First-principles data

According to PET-MAD-S 1.6 (machine-learned potential), YRh2NiB (P4/mmm) (under uniaxial strain of +2% in the [100] direction, other dimensions fixed) (remark: without LO-TO splitting) has a maximum zone-center phonon frequency (no LO-TO splitting) of 528 cm^-1. At the MACE-MPA-0 (machine-learned potential) level, La3In2Si (P-3m1) (remark: without LO-TO splitting) shows a maximum zone-center phonon frequency (no LO-TO splitting) of 203 cm^-1. At the DFT-LDA level, V2MoFe (Fm-3m) (remark: without LO-TO splitting) shows a maximum zone-center phonon frequency (no LO-TO splitting) of 273 cm^-1. At the PET-MAD-S 1.6+D3(BJ) (machine-learned potential) level, In2Al2PAs3 (P-4m2) (ε_biax = +1% in the (110) plane) (remark: without LO-TO splitting) shows a maximum zone-center phonon frequency (no LO-TO splitting) of 381 cm^-1. According to optB86b-vdW, RbAcS2 (P63/mmc) (remark: without LO-TO splitting) has a maximum zone-center phonon frequency (no LO-TO splitting) of 250 cm^-1. At the GGA-PBEsol level, PbSWO6 (P3) (remark: without LO-TO splitting) shows a maximum zone-center phonon frequency (no LO-TO splitting) of 968 cm^-1. At the GGA-PBEsol level, Tl2Se (P-3m1) (on the lattice of In2Se) (remark: without LO-TO splitting) shows a maximum zone-center phonon frequency (no LO-TO splitting) of 123 cm^-1. At the r²SCAN level, cesium magnesium iodide (P63/mmc) (remark: without LO-TO splitting) shows a maximum zone-center phonon frequency (no LO-TO splitting) of 267 cm^-1. According to GGA-PBEsol, NaAlAsH (P63mc) (-2% uniaxial deformation along [11-20]) (remark: without LO-TO splitting) has a maximum zone-center phonon frequency (no LO-TO splitting) of 1603 cm^-1. According to PBEsol+D3, H3S2 (P1) (at 1.5 gigapascals) (remark: without LO-TO splitting) has a maximum zone-center phonon frequency (no LO-TO splitting) of 2497 cm^-1. At the GGA-PBEsol level, Mg2SnSiN4 (I-42m) (at 5 gigapascals) (remark: without LO-TO splitting) shows a maximum zone-center phonon frequency (no LO-TO splitting) of 807 cm^-1. According to r²SCAN, LuInF4 (C2/c) (remark: without LO-TO splitting) has a maximum zone-center phonon frequency (no LO-TO splitting) of 550 cm^-1. According to PET-MAD-S 1.6 (machine-learned potential), CdBiP (C2) (remark: without LO-TO splitting) has a maximum zone-center phonon frequency (no LO-TO splitting) of 404 cm^-1. According to r²SCAN, NiAs-type aluminum arsenide (P63/mmc) (+2% uniaxial deformation along [0001]) (remark: without LO-TO splitting) has a maximum zone-center phonon frequency (no LO-TO splitting) of 385 cm^-1. Experiment gives unstrained AlAs (zinc blende, F-43m) a highest zone-centre phonon of 363 cm⁻¹ (Raman). At the GGA-PBEsol level, MgPbPAs (I212121) (remark: without LO-TO splitting) shows a maximum zone-center phonon frequency (no LO-TO splitting) of 336 cm^-1. According to GGA-PBEsol, RbH2I (Pmmn) (on the lattice of CsH2I) (remark: without LO-TO splitting) has a maximum zone-center phonon frequency (no LO-TO splitting) of 4075 cm^-1.